Simulation summary

## Sr2La2Mg2TaSbO12 (P2_1, no. 4)
HSE06 results
theoretical band gap: 6.0 eV

## NaLiGa2Ge2Se8 (P-4)
HSE06 results
theoretical band gap: 3.0 eV

## Zn3V2O8 (Cmce, no. 64)
evGW0 results
theoretical band gap: 5.2 eV
expt.: band gap = 2.96 eV (powder, UV-vis absorption edge with integrating sphere)

## AgCuCdSnSe4 (I-4, no. 82)
HSE06 results
theoretical band gap: 0.6 eV

## UTi7N8 (Fm-3m, no. 225)
r²SCAN results
theoretical band gap: 0.0 eV

## CaSnF6 (P4_2/m, no. 84)
HSE06 results
theoretical band gap: 7.2 eV

## clinopyroxene ZnSiO3
HSE06 results
theoretical band gap: 5.5 eV

## Ba14RhAg13Sb13H (P-6, no. 174)
HSEsol results
theoretical band gap: 0.4 eV

## Ag23Hg(AsO4)7(SO4) (P1, no. 1)
HSE06 results
theoretical band gap: 1.6 eV

## Be31InPTe31 (P1, no. 1)
HSE06 results
theoretical band gap: 2.6 eV

## TlAlS2 (I-42d, no. 122)
HSE06 results
theoretical band gap: 3.1 eV

## Sr6CaAl4O12Te (P4/mmm, no. 123)
HSE06 results
theoretical band gap: 1.5 eV

## Cs2MgCl4 (Pnma, no. 62)
HSE06 results
theoretical band gap: 6.5 eV

## Sr2Bi2O2S3 (C2/m, no. 12)
HSE06 results
theoretical band gap: 2.1 eV

## ZnGe8N10 (R-3, no. 148)
HSE06 results
theoretical band gap: 3.0 eV

## Cu2HfI6 (P1, no. 1)
DD-r2SCANH with spin-orbit coupling results
theoretical band gap: 2.9 eV